Relaxed structures from a DFT study of Li on Zr's site in HfZrO4 (Cmmm)

They can include metastable forms and reference structures, such as a clean host or a free molecule. Learned potentials proposed many of the starting structures, and made any amorphous part.

A periodic cell (Hf12LiO48Zr11, charge -3), relaxed in r2SCAN:
72
Lattice="6.855 -6.8707 0 -6.855 -6.8707 0 0 0 -9.7154" pbc="T T T"
Hf -3.426 -10.238 -9.682
Hf -3.426 -3.503 -9.682
O -0.016 -12.41 -8.1
Zr 0.002 -10.306 -8.1
O -3.429 -9.034 -8.098
O 3.43 -8.976 -8.1
O 0.021 -8.204 -8.101
Li -3.465 -6.912 -8.074
Zr 3.431 -6.871 -8.1
O 0.018 -5.539 -8.1
O 3.432 -4.764 -8.1
O -3.427 -4.702 -8.099
Zr 0 -3.436 -8.1
O -0.017 -1.334 -8.1
O -1.336 -10.298 -6.478
O 1.339 -10.315 -6.478
Hf -3.426 -10.241 -6.517
Hf -6.8 -6.871 -6.482
Hf -0.049 -6.871 -6.483
O 2.088 -6.87 -6.481
O 4.774 -6.872 -6.48
Hf -3.426 -3.502 -6.517
O -1.336 -3.444 -6.477
O 1.339 -3.429 -6.478
O -4.839 -6.876 -6.371
O -2.008 -6.877 -6.361
O -0.039 -12.406 -4.852
Zr 0.003 -10.306 -4.861
O 3.429 -8.981 -4.859
O 0.048 -8.207 -4.85
Zr -3.427 -6.872 -4.94
Zr 3.43 -6.872 -4.87
O 0.045 -5.535 -4.852
O 3.43 -4.76 -4.862
Zr 0.002 -3.437 -4.861
O -0.04 -1.337 -4.851
O -3.428 -9.002 -4.845
O -3.426 -4.742 -4.847
O -1.341 -10.292 -3.242
O 1.345 -10.323 -3.242
Hf 3.43 -10.285 -3.242
Hf -6.822 -6.871 -3.242
O -4.794 -6.872 -3.242
O -2.058 -6.872 -3.243
Hf -0.029 -6.871 -3.242
O 2.083 -6.869 -3.243
O 4.776 -6.87 -3.243
O -1.341 -3.452 -3.242
Hf 3.43 -3.46 -3.241
O 1.345 -3.422 -3.242
O -0.041 -12.406 -1.633
Zr 0.003 -10.305 -1.623
O -3.427 -9.002 -1.639
O 3.428 -8.981 -1.626
O 0.051 -8.208 -1.636
Zr 3.429 -6.872 -1.615
O 0.048 -5.535 -1.634
O 3.429 -4.761 -1.622
O -3.426 -4.742 -1.637
Zr 0.002 -3.437 -1.622
O -0.043 -1.337 -1.635
Zr -3.427 -6.871 -1.54
O -4.844 -6.877 -0.118
O -2.003 -6.877 -0.131
O -1.336 -10.296 -0.007
O 1.34 -10.316 -0.006
Hf -6.803 -6.871 -0.003
Hf -0.048 -6.87 -0.002
O 2.088 -6.871 -0.004
O 4.772 -6.872 -0.005
O -1.336 -3.445 -0.007
O 1.34 -3.427 -0.005

A periodic cell (Hf12LiO48Zr11, charge -1), relaxed in r2SCAN with forces of up to 0.41 eV/Å left:
72
Lattice="6.855 -6.8707 0 -6.855 -6.8707 0 0 0 -9.7154" pbc="T T T"
O 1.326 -10.277 -9.704
Hf 3.415 -10.315 -9.669
O -1.385 -10.238 -9.694
Hf -0.007 -6.868 -9.707
O 4.802 -6.868 -9.696
O 2.127 -6.82 -9.71
O -1.356 -3.424 -9.714
Hf -0.029 -0.078 -9.68
O -4.683 -7.339 -9.619
O -3.968 -8.421 -8.851
O 0.035 -12.429 -8.127
Zr -0.004 -10.309 -8.095
O 3.419 -8.931 -8.067
O 0.045 -8.199 -8.093
Zr 3.41 -6.856 -8.069
O 0.037 -5.546 -8.081
O -3.451 -4.687 -8.114
O 3.424 -4.587 -8.102
Zr -0.002 -3.459 -8.102
O -0.041 -1.349 -8.057
Li -3.344 -6.659 -8.016
O -1.394 -10.266 -6.49
O 1.321 -10.32 -6.463
Hf -6.776 -6.861 -6.462
Hf -0.038 -6.877 -6.47
O 2.124 -6.82 -6.45
O 4.78 -6.801 -6.484
Hf -3.44 -3.527 -6.508
O -1.348 -3.461 -6.477
O 1.362 -3.405 -6.474
O -4.814 -6.863 -6.381
O -2.006 -6.889 -6.384
Hf 3.405 -3.599 -6.304
Zr -3.422 -6.887 -4.963
O -3.423 -9.033 -4.864
Zr -0.028 -3.431 -4.857
O -0.024 -12.403 -4.833
Zr -0.013 -10.304 -4.847
O 3.434 -9.015 -4.846
O 0.062 -8.21 -4.845
Zr 3.495 -6.977 -4.848
O 0.055 -5.535 -4.844
O -3.434 -4.761 -4.841
O 3.426 -4.807 -4.806
O -0.041 -1.322 -4.83
Hf -3.446 -10.284 -3.201
O -1.353 -10.331 -3.218
O 1.325 -10.319 -3.23
Hf -6.771 -6.861 -3.215
O -4.75 -6.876 -3.23
O -2.028 -6.882 -3.235
Hf 0.037 -6.871 -3.243
O 2.128 -6.879 -3.243
O 4.806 -6.834 -3.208
Hf -3.455 -3.466 -3.224
O -1.372 -3.476 -3.244
O 1.334 -3.415 -3.244
O -3.408 -8.968 -1.702
Zr -0.01 -10.298 -1.599
O 3.435 -8.972 -1.632
O 0.075 -8.21 -1.626
Zr -3.287 -6.854 -1.611
Zr 3.438 -6.89 -1.62
O 0.068 -5.546 -1.65
O -3.497 -4.758 -1.586
O 3.408 -4.724 -1.603
Zr -0.03 -3.462 -1.629
O -0.027 -1.341 -1.624
O 0.115 -12.442 -1.527
O -1.963 -6.787 -0.143
Hf 3.371 -3.379 -0.059
O 1.298 -3.514 -0.034

A periodic cell (Hf12LiO48Zr11, charge +1), relaxed in r2SCAN with forces of up to 0.47 eV/Å left:
72
Lattice="6.855 -6.8707 0 -6.855 -6.8707 0 0 0 -9.7154" pbc="T T T"
Hf 3.396 -3.432 -9.706
O -0.077 -12.408 -8.164
O 0.071 -1.29 -8.151
Zr -0.035 -10.279 -8.112
O -3.461 -9.092 -8.122
O 3.414 -9.063 -8.112
O -0.073 -8.177 -8.127
Li -2.604 -7.453 -8.124
Zr 3.255 -6.9 -8.102
O 0.034 -5.548 -8.116
O 3.384 -4.836 -8.124
Zr -0.007 -3.44 -8.113
O -4.208 -6.194 -7.996
O -3.638 -4.831 -8.019
O -4.773 -6.483 -6.685
O -1.372 -10.335 -6.49
O 1.311 -10.276 -6.487
Hf -0.015 -6.854 -6.481
O 4.757 -6.905 -6.549
Hf 6.761 -6.835 -6.529
O 1.312 -3.465 -6.492
O -1.381 -3.418 -6.506
Hf 3.394 -3.434 -6.538
Hf 3.389 -10.243 -6.402
O -1.999 -6.907 -6.389
O 2.093 -6.934 -6.441
Zr -3.374 -6.877 -5.007
O -0.002 -12.433 -4.882
Zr -0.037 -10.293 -4.875
O -3.498 -8.973 -4.91
O 0.037 -8.204 -4.865
Zr 3.517 -6.839 -4.862
O 0.042 -5.53 -4.867
O -3.429 -4.758 -4.864
O 3.427 -4.773 -4.852
Zr -0.024 -3.434 -4.879
O 0.094 -1.291 -4.936
O 3.416 -8.985 -4.826
O -2.032 -6.872 -3.351
O 1.323 -10.337 -3.256
Hf -6.747 -6.877 -3.253
O -4.713 -6.866 -3.272
Hf 0.082 -6.879 -3.286
O 2.118 -6.889 -3.291
O 1.315 -3.413 -3.257
Hf 3.389 -3.425 -3.27
O -1.38 -10.29 -3.245
O 4.821 -6.907 -3.224
Hf -3.461 -3.476 -3.242
O -1.372 -3.416 -3.246
Zr -3.199 -6.901 -1.768
O 0.003 -8.192 -1.667
Zr 3.378 -6.849 -1.677
O 0.007 -5.544 -1.676
O 3.405 -4.775 -1.668
O 0.069 -12.444 -1.589
Zr -0.024 -10.292 -1.637
O -3.499 -8.961 -1.62
O 3.398 -9.016 -1.62
O -3.5 -4.815 -1.604
Zr -0.016 -3.441 -1.635
O 0.079 -1.303 -1.577
Hf 3.387 -10.293 -0.062
O -2.07 -6.875 -0.132
O 2.048 -6.917 -0.053
O -1.37 -10.324 -0.037
O 1.319 -10.293 -0.011
O 4.685 -6.923 -0.009
Hf 6.598 -6.863 -0.01
Hf -0.069 -6.845 -0.037
O -1.386 -3.464 -0.004
O 1.313 -3.473 -0.025

A periodic cell (Hf12LiO48Zr11, charge +3), relaxed in r2SCAN with forces of up to 0.50 eV/Å left:
72
Lattice="6.855 -6.8707 0 -6.855 -6.8707 0 0 0 -9.7154" pbc="T T T"
Hf 3.397 -3.429 -9.71
O -0.054 -12.412 -8.17
Zr -0.044 -10.286 -8.119
O -3.461 -9.078 -8.122
O 3.409 -9.079 -8.107
O -0.079 -8.181 -8.127
Li -2.583 -7.466 -8.126
Zr 3.259 -6.896 -8.106
O 0.035 -5.546 -8.121
O 3.383 -4.83 -8.124
Zr -0.008 -3.433 -8.116
O 0.081 -1.291 -8.149
O -4.26 -6.179 -7.982
O -3.669 -4.906 -8.007
O -4.757 -6.469 -6.69
O -1.375 -10.342 -6.494
O 1.321 -10.291 -6.494
O 4.755 -6.911 -6.549
Hf -0.004 -6.847 -6.487
Hf 6.742 -6.846 -6.526
O 1.313 -3.47 -6.493
O -1.39 -3.437 -6.511
Hf 3.387 -3.433 -6.538
Hf 3.394 -10.218 -6.378
O -2.004 -6.88 -6.413
O 2.093 -6.929 -6.445
Zr -3.354 -6.876 -4.979
O -0.007 -12.437 -4.887
Zr -0.046 -10.317 -4.869
O -3.487 -8.962 -4.917
O 0.025 -8.211 -4.88
Zr 3.513 -6.824 -4.858
O 0.037 -5.537 -4.867
O -3.426 -4.754 -4.864
O 3.43 -4.762 -4.851
Zr -0.03 -3.433 -4.877
O 0.095 -1.299 -4.941
O 3.421 -8.977 -4.819
O 1.323 -10.332 -3.263
Hf -6.748 -6.881 -3.258
O -4.715 -6.86 -3.283
O -2.031 -6.872 -3.336
Hf 0.084 -6.888 -3.279
O 2.116 -6.887 -3.288
O 1.317 -3.416 -3.263
Hf 3.39 -3.41 -3.266
O -1.38 -10.288 -3.242
O 4.82 -6.898 -3.225
Hf -3.462 -3.484 -3.238
O -1.374 -3.421 -3.244
Zr -3.22 -6.893 -1.762
O 0.008 -8.201 -1.658
Zr 3.388 -6.833 -1.673
O 0.006 -5.548 -1.675
O 3.407 -4.765 -1.672
O 0.082 -12.448 -1.59
Zr -0.02 -10.309 -1.641
O -3.505 -8.951 -1.612
O 3.404 -9.003 -1.629
O -3.505 -4.808 -1.597
Zr -0.015 -3.439 -1.64
O 0.089 -1.31 -1.583
Hf 3.397 -10.257 -0.087
O -2.075 -6.863 -0.122
O -1.37 -10.328 -0.038
O 1.331 -10.298 -0.001
O 2.048 -6.912 -0.05
O 4.688 -6.929 -0.007
Hf 6.601 -6.873 -0.017
Hf -0.062 -6.848 -0.042
O -1.389 -3.469 -0.003
O 1.317 -3.478 -0.025

A periodic cell (Hf12LiO48Zr11, atomic moments summing to 0.8 μB), relaxed in r2SCAN with forces of up to 0.20 eV/Å left:
72
Lattice="6.855 -6.8707 0 -6.855 -6.8707 0 0 0 -9.7154" pbc="T T T"
O 1.335 -10.271 -9.708
O -1.381 -10.234 -9.69
Hf -0.046 -6.863 -9.702
Hf 6.698 -6.887 -9.671
O 4.734 -6.826 -9.701
Hf -3.433 -3.464 -9.672
O -4.703 -7.382 -9.6
O -4.233 -8.387 -8.837
O 0.037 -12.413 -8.123
Zr 0.015 -10.288 -8.09
O 3.413 -8.938 -8.075
O 0.065 -8.187 -8.087
Zr 3.346 -6.875 -8.061
O 0.02 -5.538 -8.083
O -3.443 -4.685 -8.109
O 3.416 -4.598 -8.107
Zr -0.006 -3.442 -8.088
O -0.081 -1.325 -8.076
Li -3.092 -6.531 -7.985
O -1.388 -10.26 -6.496
O 1.328 -10.314 -6.46
Hf -6.775 -6.857 -6.464
Hf -0.033 -6.869 -6.462
O 4.772 -6.787 -6.501
Hf -3.436 -3.515 -6.502
O -1.34 -3.451 -6.472
O 1.379 -3.384 -6.484
O -4.805 -6.879 -6.422
O -2.013 -6.908 -6.412
O 2.12 -6.813 -6.428
Hf 3.421 -3.634 -6.308
Zr -3.443 -6.898 -5.002
O -3.417 -9.043 -4.882
O -3.427 -4.777 -4.853
Zr -0.014 -3.417 -4.853
O -0.015 -12.403 -4.828
Zr -0.009 -10.297 -4.845
O 3.449 -9.021 -4.837
O 0.058 -8.202 -4.843
Zr 3.545 -6.984 -4.846
O 0.046 -5.523 -4.847
O 3.442 -4.816 -4.79
O -0.042 -1.312 -4.83
O -2.016 -6.893 -3.257
Hf 0.059 -6.857 -3.251
O 2.126 -6.882 -3.259
Hf -3.433 -10.258 -3.232
O -1.347 -10.313 -3.217
O 1.338 -10.322 -3.232
Hf -6.761 -6.855 -3.205
O -4.733 -6.902 -3.216
O 4.813 -6.868 -3.184
Hf -3.441 -3.492 -3.233
O -1.355 -3.465 -3.232
O 1.346 -3.406 -3.237
O -3.391 -8.997 -1.658
Zr -3.22 -6.871 -1.671
Zr 0.014 -10.283 -1.608
O 3.429 -9 -1.634
O 0.058 -8.193 -1.626
Zr 3.386 -6.944 -1.634
O 0.027 -5.539 -1.632
O -3.471 -4.79 -1.582
O 3.421 -4.759 -1.639
Zr -0.017 -3.439 -1.621
O 0.007 -1.32 -1.573
O 0.099 -12.427 -1.53
O -2.033 -6.864 -0.058
Hf 3.417 -3.511 -0.122
O 2.092 -6.821 -0.001
O 1.343 -3.478 -0.011
O -1.345 -3.426 0.001

A periodic cell (Hf12LiO48Zr11, charge +2, atomic moments summing to 0.9 μB), relaxed in r2SCAN with forces of up to 0.26 eV/Å left:
72
Lattice="6.855 -6.8707 0 -6.855 -6.8707 0 0 0 -9.7154" pbc="T T T"
O 1.343 -10.316 -9.708
Hf 3.393 -3.423 -9.706
O -0.043 -12.431 -8.169
O 0.081 -1.302 -8.153
Zr -0.038 -10.294 -8.119
O -3.473 -9.083 -8.123
O 3.399 -9.076 -8.111
O -0.132 -8.185 -8.126
Li -2.388 -7.62 -8.125
Zr 3.227 -6.88 -8.11
O 0.063 -5.556 -8.122
O 3.385 -4.833 -8.123
Zr 0.006 -3.455 -8.119
O -4.278 -6.156 -7.95
O -3.646 -4.974 -7.985
O -4.743 -6.483 -6.697
O -1.369 -10.345 -6.495
O 1.337 -10.314 -6.508
O 4.737 -6.929 -6.55
Hf 6.711 -6.87 -6.529
Hf -0.013 -6.849 -6.482
O 1.311 -3.478 -6.488
O -1.393 -3.441 -6.52
Hf 3.387 -3.422 -6.539
Hf 3.398 -10.161 -6.36
O -2.014 -6.868 -6.428
O 2.087 -6.945 -6.438
Zr -3.302 -6.867 -4.955
O 0.006 -12.45 -4.906
Zr -0.036 -10.315 -4.878
O -3.482 -8.951 -4.918
O 0.02 -8.215 -4.876
O 0.03 -5.547 -4.859
O 3.424 -4.751 -4.853
O -3.421 -4.741 -4.881
Zr -0.024 -3.448 -4.879
O 0.082 -1.306 -4.939
O 3.423 -8.962 -4.8
Zr 3.505 -6.8 -4.849
Hf -3.462 -10.268 -3.269
O 1.326 -10.343 -3.264
Hf -6.733 -6.882 -3.261
O -2.028 -6.87 -3.314
Hf 0.097 -6.904 -3.278
O 2.123 -6.879 -3.288
O -4.701 -6.85 -3.279
O 1.319 -3.414 -3.266
O -1.371 -10.3 -3.248
O 4.823 -6.876 -3.231
Hf -3.459 -3.504 -3.245
O -1.372 -3.433 -3.247
O 3.409 -8.986 -1.661
O 0.006 -8.207 -1.659
Zr -3.217 -6.887 -1.727
Zr 3.393 -6.804 -1.682
O 0.008 -5.557 -1.681
O 3.404 -4.751 -1.674
O 0.08 -12.456 -1.585
Zr -0.012 -10.311 -1.637
O -3.501 -8.945 -1.614
O -3.499 -4.791 -1.589
Zr -0.006 -3.451 -1.643
O 0.081 -1.314 -1.587
Hf 3.402 -10.195 -0.117
O -2.082 -6.861 -0.102
O 2.046 -6.933 -0.063
O -1.367 -10.332 -0.04
O 4.673 -6.938 -0.005
Hf 6.589 -6.885 -0.02
Hf -0.065 -6.845 -0.045
O -1.39 -3.471 -0.004
O 1.316 -3.485 -0.032

A periodic cell (Hf12LiO48Zr11, charge +2, atomic moments summing to 0.9 μB), relaxed in r2SCAN with forces of up to 0.48 eV/Å left:
72
Lattice="6.855 -6.8707 0 -6.855 -6.8707 0 0 0 -9.7154" pbc="T T T"
O 1.344 -10.319 -9.71
Hf 3.394 -3.417 -9.707
O -0.047 -12.429 -8.169
O 0.082 -1.299 -8.154
Zr -0.04 -10.29 -8.119
O -3.48 -9.078 -8.122
O 3.396 -9.078 -8.109
O -0.084 -8.187 -8.126
Li -2.535 -7.518 -8.124
Zr 3.225 -6.879 -8.112
O 0.052 -5.557 -8.12
O 3.383 -4.827 -8.123
Zr 0.005 -3.454 -8.118
O -4.275 -6.165 -7.957
O -3.653 -4.965 -7.991
O -4.748 -6.481 -6.697
O -1.37 -10.341 -6.496
O 1.337 -10.316 -6.506
Hf -0.018 -6.856 -6.484
O 4.732 -6.925 -6.549
Hf 6.706 -6.869 -6.531
O 1.31 -3.476 -6.488
O -1.396 -3.439 -6.521
Hf 3.388 -3.418 -6.537
Hf 3.398 -10.164 -6.36
O -2.019 -6.872 -6.43
O 2.086 -6.933 -6.438
Zr -3.302 -6.864 -4.952
O 0.003 -12.451 -4.907
Zr -0.037 -10.316 -4.878
O -3.484 -8.948 -4.916
O 0.019 -8.216 -4.874
O 0.027 -5.545 -4.861
O -3.42 -4.741 -4.88
O 3.425 -4.747 -4.851
Zr -0.027 -3.448 -4.88
O 0.083 -1.304 -4.942
O 3.42 -8.959 -4.803
Zr 3.503 -6.798 -4.849
Hf -3.464 -10.267 -3.268
O 1.326 -10.34 -3.264
Hf -6.736 -6.884 -3.261
O -4.704 -6.85 -3.282
O -2.03 -6.868 -3.309
Hf 0.094 -6.899 -3.279
O 2.119 -6.874 -3.286
O 1.316 -3.417 -3.266
O -1.371 -10.299 -3.247
O 4.823 -6.877 -3.231
Hf -3.461 -3.494 -3.247
O -1.374 -3.426 -3.247
O 3.406 -8.984 -1.66
O 0.002 -8.205 -1.659
Zr -3.224 -6.882 -1.728
Zr 3.392 -6.801 -1.681
O 0.004 -5.556 -1.678
O 3.404 -4.748 -1.672
O 0.08 -12.455 -1.587
Zr -0.012 -10.311 -1.637
O -3.505 -8.941 -1.613
O -3.5 -4.786 -1.59
Zr -0.009 -3.452 -1.642
O 0.083 -1.313 -1.587
Hf 3.401 -10.196 -0.116
O -2.09 -6.856 -0.1
O 2.044 -6.922 -0.065
O -1.367 -10.327 -0.04
Hf -0.073 -6.851 -0.04
O 4.673 -6.935 -0.005
Hf 6.589 -6.883 -0.022
O -1.393 -3.469 -0.002
O 1.314 -3.484 -0.031

A periodic cell (Hf24LiO96Zr23, charge -3), relaxed in r2SCAN:
144
Lattice="-13.71 0 0 -6.855 -6.8707 9.7154 -6.855 6.8707 9.7154" pbc="T T T"
Hf -13.665 -0.001 0.006
Hf -6.9 -0.001 0.006
Li -10.313 -0.031 1.636
Zr -3.427 -0.001 1.619
O -15.803 -0.001 3.244
Hf -13.663 -0.001 3.233
Hf -6.902 -0.001 3.232
O -4.761 0 3.243
O -11.699 -0.004 3.323
O -8.865 -0.005 3.331
Zr -10.283 0 4.713
Zr -3.428 0 4.845
Zr -13.714 -3.431 4.859
Zr -6.851 -3.431 4.858
O -10.284 -2.124 4.865
O -3.428 -2.117 4.858
O -13.75 -1.334 4.87
O -6.813 -1.334 4.87
O -13.749 1.333 4.869
O -6.815 1.333 4.869
O -10.283 2.123 4.864
O -3.427 2.116 4.858
Zr -13.714 3.431 4.859
Zr -6.851 3.43 4.858
Hf -10.283 -3.445 6.449
Hf -10.283 3.444 6.449
Hf -17.138 -3.427 6.505
O -15.055 -3.444 6.483
O -12.365 -3.428 6.472
O -8.2 -3.427 6.472
O -5.511 -3.445 6.483
O -15.79 0 6.483
Hf -13.698 0 6.471
O -11.641 0 6.482
O -8.925 -0.001 6.482
Hf -6.868 0 6.47
O -4.775 0.001 6.484
Hf -17.138 3.426 6.505
O -15.055 3.444 6.483
O -12.365 3.426 6.472
O -8.2 3.426 6.472
O -5.511 3.443 6.483
Zr -10.283 0 8.041
O -13.667 -5.538 8.084
O -6.896 -5.538 8.085
O -10.283 -4.754 8.096
O -17.138 -4.747 8.09
Zr -13.705 -3.441 8.096
Zr -6.859 -3.441 8.096
O -17.138 -2.106 8.093
O -10.283 -2.117 8.092
O -13.711 -1.325 8.099
O -6.854 -1.325 8.099
Zr -17.138 0 8.091
O -13.711 1.324 8.099
O -6.855 1.324 8.099
O -17.137 2.107 8.094
O -10.282 2.116 8.092
Zr -13.706 3.44 8.096
Zr -6.859 3.44 8.096
O -17.139 4.746 8.089
O -10.283 4.753 8.096
O -13.665 5.537 8.084
O -6.897 5.537 8.084
O -19.231 -3.432 9.709
O -15.045 -3.433 9.708
O -12.362 -3.425 9.72
Hf -10.283 -3.432 9.707
O -8.204 -3.425 9.719
O -18.491 0 9.718
O -15.784 0 9.718
Hf -13.704 0 9.713
O -11.628 0 9.714
O -8.937 -0.001 9.713
Hf -6.861 0 9.713
O -19.23 3.432 9.709
O -15.045 3.433 9.709
O -12.362 3.424 9.72
Hf -10.283 3.431 9.707
O -8.204 3.424 9.719
Hf -17.138 -3.501 9.762
Hf -17.138 3.501 9.761
O -20.595 -5.54 11.335
O -13.681 -5.54 11.335
O -17.139 -4.702 11.335
O -10.282 -4.748 11.335
Zr -20.555 -3.446 11.335
Zr -13.721 -3.446 11.335
O -17.137 -2.096 11.335
O -10.283 -2.112 11.335
O -20.568 -1.324 11.335
O -13.707 -1.324 11.335
Zr -17.137 0 11.335
Zr -10.283 -0.001 11.335
O -20.569 1.323 11.335
O -13.707 1.323 11.335
O -17.137 2.098 11.335
O -10.282 2.111 11.335
Zr -20.555 3.444 11.335
Zr -13.721 3.445 11.335
O -17.14 4.706 11.335
O -10.283 4.747 11.335
O -20.596 5.539 11.335
O -13.679 5.539 11.335
Hf -17.138 -3.5 12.908
Hf -17.138 3.5 12.909
O -21.914 -3.425 12.95
O -19.23 -3.432 12.961
O -15.045 -3.432 12.961
O -12.362 -3.425 12.95
Hf -10.283 -3.432 12.963
O -22.647 -0.001 12.957
Hf -20.571 0 12.957
O -18.491 0 12.952
O -15.784 0 12.952
Hf -13.704 0 12.957
O -11.628 0 12.956
O -21.914 3.424 12.951
O -19.23 3.431 12.961
O -15.045 3.433 12.961
O -12.362 3.423 12.951
Hf -10.283 3.431 12.964
O -23.993 -2.117 14.578
O -17.138 -2.107 14.577
O -20.563 -1.325 14.571
O -13.711 -1.325 14.571
Zr -23.992 -0.001 14.63
Zr -17.137 0 14.579
O -20.564 1.325 14.571
O -13.711 1.325 14.571
O -23.992 2.116 14.578
O -17.137 2.107 14.576
O -22.634 -0.001 16.188
Hf -20.578 0 16.199
O -18.484 0.001 16.185
O -15.79 0 16.186
Hf -13.697 0 16.199
O -11.641 0 16.187
Zr -17.138 0 17.824
Zr -23.993 0 17.959
O -25.412 -0.004 19.342
O -22.57 -0.004 19.334
O -18.47 0 19.426
O -15.804 -0.001 19.426

A periodic cell (Hf24LiO96Zr23, charge -1), relaxed in r2SCAN with forces of up to 0.14 eV/Å left:
144
Lattice="-13.71 0 0 -6.855 -6.8707 9.7154 -6.855 6.8707 9.7154" pbc="T T T"
Zr -3.437 -0.019 1.646
Li -10.186 0.212 1.694
O -15.789 -0.004 3.233
Hf -13.639 -0.008 3.24
Hf -6.901 -0.002 3.225
O -4.755 -0.022 3.242
O -11.674 -0.019 3.32
O -8.875 -0.039 3.294
Zr -10.271 -0.019 4.714
Zr -17.12 -0.014 4.842
O -10.283 2.105 4.848
O -3.429 2.102 4.821
Zr -6.852 3.422 4.843
Zr -13.734 -3.426 4.858
Zr -6.857 -3.428 4.858
O -10.274 -2.162 4.873
O -17.13 -2.13 4.863
O -13.75 -1.333 4.874
O -6.819 -1.341 4.862
O -13.73 1.327 4.861
O -6.828 1.322 4.859
Zr -13.71 3.424 4.852
Hf -17.151 3.423 6.428
O -8.22 3.415 6.444
O -15.056 -3.463 6.488
O -8.193 -3.462 6.497
Hf -17.14 -3.445 6.495
O -12.353 -3.418 6.463
Hf -10.276 -3.402 6.549
O -5.51 -3.447 6.464
O -15.788 0.019 6.486
Hf -13.69 0.01 6.475
O -11.632 -0.012 6.48
O -8.924 -0.029 6.479
Hf -6.863 -0.013 6.463
O -4.766 0.007 6.477
O -15.062 3.428 6.46
O -12.374 3.427 6.48
Hf -10.297 3.403 6.457
O -5.525 3.428 6.469
Zr -10.278 0.013 8.041
O -17.113 4.764 7.97
O -13.613 -5.53 8.064
O -17.199 -4.767 8.116
O -10.272 -4.764 8.11
Zr -6.825 -3.456 8.105
Zr -13.687 -3.434 8.094
O -17.13 -2.099 8.078
O -10.275 -2.114 8.126
O -13.712 -1.316 8.099
O -6.828 -1.346 8.097
Zr -17.136 -0.01 8.078
O -13.72 1.338 8.102
O -6.879 1.298 8.086
O -17.16 2.139 8.074
O -10.282 2.111 8.095
Zr -6.902 3.401 8.072
Zr -13.74 3.454 8.088
O -10.278 4.746 8.084
O -13.661 5.549 8.073
O -6.877 5.517 8.076
O -6.724 -5.593 8.164
O -15.67 -6.773 9.583
Hf -17.198 3.49 9.608
Hf -13.704 -6.853 9.714
Hf -10.271 -3.45 9.739
O -8.187 -3.458 9.71
O -19.21 -3.398 9.716
O -15.039 -3.426 9.696
O -12.35 -3.425 9.719
O -18.478 0.043 9.719
O -15.791 0.05 9.718
Hf -13.697 0.009 9.713
O -11.624 0.006 9.71
O -8.928 -0.007 9.708
Hf -6.858 -0.021 9.708
O -19.273 3.338 9.663
O -12.386 3.426 9.709
Hf -10.302 3.435 9.712
O -8.222 3.43 9.72
O -15.102 3.514 9.726
O -8.906 6.828 9.716
Hf -6.885 6.781 9.742
Hf -17.123 -3.447 9.751
O -18.397 6.389 9.816
O -17.674 5.32 10.569
O -20.521 -5.578 11.295
O -13.66 -5.536 11.337
O -10.271 -4.769 11.331
O -17.146 -4.683 11.307
Zr -20.541 -3.462 11.331
Zr -13.712 -3.438 11.328
O -10.269 -2.115 11.329
O -17.126 -2.048 11.342
O -20.547 -1.336 11.335
O -13.711 -1.313 11.335
Zr -17.135 0.039 11.323
Zr -10.269 0.003 11.317
O -20.565 1.307 11.334
O -13.713 1.338 11.334
O -10.29 2.109 11.329
O -17.145 2.292 11.321
Zr -20.561 3.409 11.319
Zr -13.729 3.454 11.325
O -10.293 4.742 11.336
O -13.671 5.55 11.318
O -20.606 5.506 11.356
Hf -17.135 -3.509 12.903
O -21.903 -3.445 12.937
O -15.049 -3.434 12.947
O -12.358 -3.423 12.942
Hf -10.276 -3.442 12.94
O -22.634 0.001 12.949
O -11.617 0.008 12.949
O -15.781 0.065 12.942
O -21.913 3.403 12.946
O -15.101 3.488 12.939
O -19.218 -3.438 12.956
Hf -20.558 -0.01 12.953
Hf -13.689 0.008 12.953
O -18.46 0.062 12.958
O -12.379 3.421 12.95
Hf -10.289 3.422 12.958
O -19.202 3.46 12.953
Hf -17.157 3.279 13.135
O -10.275 -2.115 14.544
O -17.133 -2.13 14.569
O -20.54 -1.326 14.567
O -13.705 -1.319 14.569
Zr -17.09 -0.098 14.58
Zr -23.989 0 14.587
O -20.543 1.328 14.563
O -13.704 1.327 14.575
O -23.989 2.108 14.575
O -17.129 2.07 14.641
O -22.609 0.011 16.189
Hf -20.523 0.009 16.186
O -18.446 -0.021 16.177
O -15.757 0.009 16.198
Hf -13.647 -0.008 16.2
O -11.602 -0.002 16.183
Zr -17.125 -0.017 17.811
Zr -23.852 -0.004 17.872
O -18.438 0 19.42
